DFT results

crystal	space group	system	method	volume [Å³ per atom]	measured
intermetallic MnFePt<sub>6</sub>	P4/mmm	-	PBEsol	14.4	-
rock-salt CdS	Fm-3m	-	PBE+D3	20.4	CdS (F-43m): volume 24.81 Å³/atom (diffraction)
Ba2PbSnO6	Fm-3m	-	RPBE	15.9	-
magnesium zinc oxide (MgZn<sub>2</sub>O<sub>3</sub>)	P3m1	-	PBE	12.3	-
titanium nickel silicide (TiNiSi<sub>4</sub>)	Amm2	7.5 GPa	r²SCAN	12.5	-
lead magnesium sulfide (PbMgS<sub>2</sub>)	R3m	1.5 GPa	rev-vdW-DF2	27.2	-
scandium aluminum nitride (Sc<sub>2</sub>AlN<sub>3</sub>)	C2/c	+1.5% biaxial strain parallel to (100)	PET-MAD-S 1.6 (machine-learned potential)	10.6	-
strontium hafnium niobium oxide (Sr<sub>3</sub>Hf<sub>2</sub>NbO<sub>9</sub>)	P4/mmm	-	PBEsol	13.5	-
intermetallic Ru<sub>5</sub>Mo<sub>3</sub>	R32	-	PET-OMat-S (machine-learned potential)	14.8	-
CoSe	P63/mmc	at 4 GPa	PET-OMat-S (machine-learned potential)	14.2	CoSe (P63/mmc) at ambient pressure: volume 15.12 Å³/atom (diffraction)
Ti	Fm-3m	-	PBEsol	16.7	Ti (P63/mmc): volume 17.66 Å³/atom (diffraction)
hafnium selenide (HfSe<sub>2</sub>)	P4<sub>2</sub>/nmc	2 GPa	PBE	23.4	-